C1 Ir2 Th1 (P6_222, hexagonal) by r2SCAN → shear modulus 42 GPa, Young's modulus of elasticity 117 GPa
Ho5 S6 Th3 (R-3m, rhombohedral) by r2SCAN → shear modulus 37 GPa, Young's modulus of elasticity 98 GPa
B3 C3 Fe23 (R3m, rhombohedral) by r2SCAN → shear modulus 78 GPa, Young's modulus of elasticity 204 GPa
IrPS (Pmn21) by PBE → shear modulus 108.9 GPa, Young's modulus of elasticity 272 GPa
B4 Re2 Sc1 W3 (P4_2/mmc, tetragonal) by r2SCAN → shear modulus 187 GPa, Young's modulus of elasticity 469 GPa
Be5 Pd1 (F-43m, cubic) by r2SCAN → shear modulus 142 GPa, Young's modulus of elasticity 325 GPa
NbBe2 (Fd-3m) by r2SCAN → shear modulus 109.6 GPa, Young's modulus of elasticity 267 GPa
Ga1 Ni2 Ta1 (I4/mmm, tetragonal), nonmagnetic calculation by r2SCAN → shear modulus 36 GPa, Young's modulus of elasticity 102 GPa
Ir1 Re3 (P6_3/mmc, hexagonal) by PBE → shear modulus 205.4 GPa, Young's modulus of elasticity 518 GPa
Ba5 P2 Pb1 (C2/c, monoclinic), nonmagnetic calculation by r2SCAN+rVV10 → shear modulus 13 GPa, Young's modulus of elasticity 33 GPa
Ge1 H1 In1 Ra1 (P3m1, trigonal) by r2SCAN → shear modulus 30.2 GPa, Young's modulus of elasticity 73 GPa
Gd2MgAl2 (P4/mbm) by r2SCAN → shear modulus 32 GPa, Young's modulus of elasticity 81 GPa
Y3Ni2CuAl3 (P-62m) by r2SCAN → shear modulus 42 GPa, Young's modulus of elasticity 110 GPa
rock-salt GeTe by r2SCAN+rVV10 → shear modulus 48 GPa, Young's modulus of elasticity 111 GPa [measured: GeTe (R3m): shear modulus 23.4 GPa (ultrasonic pulse-echo time of flight), Young's modulus 50.9 GPa (resonant ultrasound spectroscopy at room temperature)]
Eu3 O5 Si1 (I4/mcm, tetragonal) by r2SCAN → shear modulus 55 GPa, Young's modulus of elasticity 140 GPa
NaAl(CO3)2 (R-3) by r2SCAN+rVV10 → shear modulus 55 GPa, Young's modulus of elasticity 137 GPa
Ta2CoC MAX phase, nonmagnetic calculation by r2SCAN → shear modulus 92 GPa, Young's modulus of elasticity 245 GPa
K2Hg3Ge2Te8 (C2) by r2SCAN+rVV10 → shear modulus 7 GPa, Young's modulus of elasticity 18 GPa
zircon-type CeSiO4 by PBE → shear modulus 56 GPa, Young's modulus of elasticity 150 GPa
Ba2 Mn1 O6 Ru1 (I4/mmm, tetragonal) by r2SCAN+U → shear modulus 86 GPa, Young's modulus of elasticity 215 GPa
Ge1 Na1 Nb1 O5 (C2/c, monoclinic) by r2SCAN → shear modulus 50 GPa, Young's modulus of elasticity 126 GPa
B2 Nd1 O8 Tc1 (P-1, triclinic) by r2SCAN+rVV10 → shear modulus 20 GPa, Young's modulus of elasticity 48 GPa
MnHAsO4 (P21/m) by r2SCAN+U → shear modulus 80 GPa, Young's modulus of elasticity 202 GPa
Be1 Cu4 Ti1 (P6_3mc, hexagonal) by r2SCAN → shear modulus 82 GPa, Young's modulus of elasticity 210 GPa
Ge1 Mo1 Sb1 (Pmmn, orthorhombic) by r2SCAN → shear modulus 76 GPa, Young's modulus of elasticity 192 GPa
C3 Li5 Nb2 Sc2 (P-3m1, trigonal) by r2SCAN → shear modulus 27 GPa, Young's modulus of elasticity 66 GPa
As2 Hg1 Zr1 (P-4m2, tetragonal) by r2SCAN → shear modulus 10 GPa, Young's modulus of elasticity 28 GPa
TiNiAs (P-62m) by r2SCAN → shear modulus 87 GPa, Young's modulus of elasticity 223 GPa
F6 Li1 Ta1 (P4_2/m, tetragonal) by r2SCAN → shear modulus 4.2 GPa, Young's modulus of elasticity 11 GPa
As2 Sn2 Sr1 (R-3m, rhombohedral) by r2SCAN+rVV10 → shear modulus 35 GPa, Young's modulus of elasticity 85 GPa
Au1 Na1 S1 (P4_2/ncm, tetragonal) by r2SCAN+rVV10 → shear modulus 11 GPa, Young's modulus of elasticity 31 GPa
C3 Ga1 Ta4 (P6_3/mmc, hexagonal), nonmagnetic calculation by r2SCAN → shear modulus 155 GPa, Young's modulus of elasticity 387 GPa